Calculated properties

Compound, Symmetry, Case, Method, Remark, Result, experimental value
ordered In0.5Al0.5Sb, #122, -, PBE+D4, -, volume 32.0 Å3/atom, -
alpha-SnO, P4/nmm, -, r2SCAN+D3(BJ), -, volume 17.2 Å3/atom, "volume = 18.13 Å³/atom (296 K, diffraction)"
TiZrTe4, P2/m, -2.4% uniaxial strain along [010], rev-vdW-DF2, doubtful, DOS within ~0.2 eV of EF 0.383 states/eV per atom, -
HgZn7Se4S4, Pm, "+2% biaxial strain in the (001) plane, other dimensions held", Stillinger-Weber (force field), -, energy relative to the unstrained structure 9.963 meV atom⁻¹; direction-averaged in-plane stress σip (positive for tension) 3.488 GPa, -
B2 CoAl, #221, -, WC, "doubtful: the average over energy may be far from the value at the Fermi level itself, and can even change the other way", DOS within ~0.2 eV of EF 0.505 states/eV per atom, -
BaCa2PAs, P4mm, -, PET-OMat-S+D3(BJ) (machine-learned potential), -, volume 35.3 Å3/atom, -
Al2In2BN5, #160, pressurized to 3 GPa, PET-OMat-S (machine-learned potential), -, volume 11.6 Å3/atom, -
NbS2, P63mc, -, PBE+D3(BJ), -, DOS within ~0.2 eV of EF 0.558 states/eV per atom, -